Calculated properties

Task: estimate the vdW-DF2 result for defect chalcopyrite CdIn2Te4 in I-4.
Answer: lattice constant a 6.570 Å and lattice constant c 13.084 Å
Experimentally, it has a = 6.205, c = 12.4 Å (thiogallate).

Task: estimate the B3LYP result for rock-salt YbSe in Fm-3m.
Answer: lattice constant a 6.046 Å
In the lab, it shows a = 5.93 Å.

Task: estimate the HSE06 hybrid DFT result for rutile magnesium fluoride in P4_2/mnm.
Answer: lattice constant a 4.640 Å and lattice constant c 3.055 Å
Measurements on it find a = 4.621, c = 3.053 Å.

Task: estimate the GGA-PBEsol result for hexagonal YAlO3 in P63/mmc.
Answer: lattice constant a 3.447 Å and lattice constant c 11.343 Å
When YAlO3 (P63/mmc) is measured, a = 3.678, c = 10.52 Å (hexagonal).

Task: estimate the RPBE result for orthoferrite TmFeO3.
Answer: lattice constant a 5.643 Å, lattice constant b 7.722 Å and lattice constant c 5.272 Å
Experimentally, it has a = 5.576, b = 7.584, c = 5.251 Å (diffraction, on the paper's own axes).

Task: estimate the HSEsol result for Pb2NbO8Se2Cl in P2_1.
Answer: lattice constant a 8.599 Å, lattice constant b 5.376 Å, lattice constant c 10.692 Å and cell angle β 112.37 degrees

Task: estimate the optB88-vdW result for D022 vanadium trialuminide.
Answer: lattice constant a 3.762 Å and lattice constant c 8.311 Å
Measurements on VAl3 (I4/mmm) find a = 3.777, c = 8.324 Å (powder X-ray diffraction).

Q: What does r2SCAN-L give for Bi2Cs3I6Cl3 in P-3m1?
A: The lattice constant a is 8.337 Å and the lattice constant c is 10.094 Å.
When Bi2Cs3I6Cl3 (P-3m1) is measured, a = 8.244, c = 10.034 Å (trigonal layered <111> halide perovskite, 300 K, synchrotron powder XRD refinement).

Task: estimate the MS2 result for the lead bismuth vanadium oxide Pb3BiV3O12 in Cc.
Answer: lattice constant a 10.769 Å, lattice constant b 15.224 Å, lattice constant c 9.320 Å and cell angle β 125.29 degrees

Q: What does BEEF-vdW give for Y-124 (Y-124)?
A: The lattice constant a is 3.927 Å, the lattice constant b is 27.749 Å and the lattice constant c is 3.891 Å.
Experimentally, it has a = 3.868, b = 27.15, c = 3.834 Å (11 K, diffraction, on the paper's own axes).

Task: estimate the r2SCAN meta-GGA result for copper(II) metaarsenite in P4_2/mbc.
Answer: lattice constant a 8.690 Å and lattice constant c 5.546 Å
Experiment gives CuAs2O4 (P42/mbc) a = 8.59, c = 5.57 Å (trippkeite, single crystal, X-ray diffraction).

Task: estimate the r2SCAN meta-GGA result for intermetallic Y5Pb3 in P6_3/mcm.
Answer: lattice constant a 9.032 Å and lattice constant c 6.662 Å

Q: What does vdW-DF3-opt2 give for potassium tantalate in Pm-3m?
A: The lattice constant a is 4.000 Å.
In the lab, it shows a = 3.989 Å (perovskite, cubic or pseudocubic cell).

Q: What does HSEsol give for intermetallic RhGa3 in P4_2/mnm?
A: The lattice constant a is 6.427 Å and the lattice constant c is 6.509 Å.
In the lab, it shows a = 6.481, c = 6.527 Å (powder XRD).

Q: What does LAK give for the thallium lead telluride Tl4PbTe3 in I4/mcm?
A: The lattice constant a is 9.263 Å and the lattice constant c is 13.933 Å.
When Tl4PbTe3 (I4/mcm) is measured, a = 8.841, c = 13.056 Å (tetragonal, X-ray diffraction).

Q: What does revPBE+D3 give for K2SO4 in Pnma?
A: The lattice constant a is 7.549 Å, the lattice constant b is 5.812 Å and the lattice constant c is 10.173 Å.
Experiment gives K2SO4 (Pnma) a = 5.77 Å (oP28, on the paper's own axes).

Q: What does GGA-PBEsol give for double perovskite barium magnesium tungstate in Fm-3m?
A: The lattice constant a is 8.069 Å.
In experiments on it, a = 8.098 Å.

Task: estimate the BEEF-vdW result for the rhenium phosphide Re2P in Pnma.
Answer: lattice constant a 5.563 Å, lattice constant b 2.953 Å and lattice constant c 10.106 Å
In experiments on it, a = 5.54, b = 2.939, c = 10.04 Å (diffraction, on the paper's own axes).

Q: What does r2SCAN+D4 give for ThOS in P4/nmm?
A: The lattice constant a is 3.968 Å and the lattice constant c is 6.749 Å.
Experiment gives it a = 3.963, c = 6.746 Å (PbFCl type).

Task: estimate the SCAN result for KLuW2O8 in C2/c.
Answer: lattice constant a 10.584 Å, lattice constant b 10.194 Å, lattice constant c 7.494 Å and cell angle β 130.89 degrees
Measurements on it find a = 10.576, b = 10.214, c = 7.487 Å (single crystal, single-crystal X-ray diffraction, on the paper's own axes).

Q: What does PBE0 give for Eu3S4 in I-43d?
A: The lattice constant a is 8.565 Å.
In experiments on Eu3S4 (I-43d), a = 8.537 Å (Th3P4 type).

Task: estimate the GGA-PBE result for gamma-nickel orthosilicate.
Answer: lattice constant a 8.121 Å
Measurements on it find a = 8.043 Å (γ (spinel), 296 K, X-ray diffraction).

Q: What does GGA-PBEsol give for half-Heusler SnPdHf?
A: The lattice constant a is 6.279 Å.
In experiments on it, a = 6.299 Å (diffraction).

Task: estimate the r2SCAN+D4 result for Cs2W3O12Te in P6_3.
Answer: lattice constant a 7.329 Å and lattice constant c 12.423 Å
Experimentally, Cs2W3O12Te (P63) has a = 7.328, c = 12.408 Å (296 K, diffraction).

Q: What does rVV10 give for HgCl2 in Pnma?
A: The lattice constant a is 12.670 Å, the lattice constant b is 5.956 Å and the lattice constant c is 4.299 Å.
Measurements on it find a = 12.735, b = 5.963, c = 4.325 Å (diffraction, on the paper's own axes).

Q: What does r2SCAN0 give for hauerite (MnS2) in Pa-3?
A: The lattice constant a is 6.113 Å.
When it is measured, a = 6.101 Å (pyrite, 301 K, X-ray diffraction).

Q: What does GGA-PBEsol give for the thallium niobium sulfide Tl4Nb2S11 in P-1?
A: The lattice constant a is 7.668 Å, the lattice constant b is 8.811 Å, the lattice constant c is 13.143 Å, the cell angle α is 72.95 degrees, the cell angle β is 88.91 degrees and the cell angle γ is 85.95 degrees.

Q: What does GGA-PBEsol give for sulvanite Cu3VS4 in P-43m?
A: The lattice constant a is 5.317 Å.
When it is measured, a = 5.37 Å (cubic, P-43m cell).

Task: estimate the MS2 result for monoclinic tungsten dioxide.
Answer: lattice constant a 5.565 Å, lattice constant b 4.905 Å, lattice constant c 5.662 Å and cell angle β 120.97 degrees
Experiment gives WO2 (P21/c) a = 5.557, b = 4.899 Å (single crystal, 104 K, synchrotron single-crystal X-ray diffraction, on the paper's own axes).

Task: estimate the DFT-LDA result for lithium metagermanate in Cmc2_1.
Answer: lattice constant a 9.446 Å, lattice constant b 5.361 Å and lattice constant c 4.783 Å
In experiments on it, a = 9.634, b = 5.481, c = 4.843 Å (diffraction, on the paper's own axes).

Q: What does r2SCAN meta-GGA give for cotunnite-type barium hydride?
A: The lattice constant a is 6.806 Å, the lattice constant b is 4.147 Å and the lattice constant c is 7.867 Å.
In experiments on it, a = 6.792, b = 4.168, c = 7.858 Å (diffraction, on the paper's own axes).

Q: What does revPBE give for zinc oxide?
A: The lattice constant a is 3.307 Å and the lattice constant c is 5.336 Å.
Experimentally, it has a = 3.249 Å.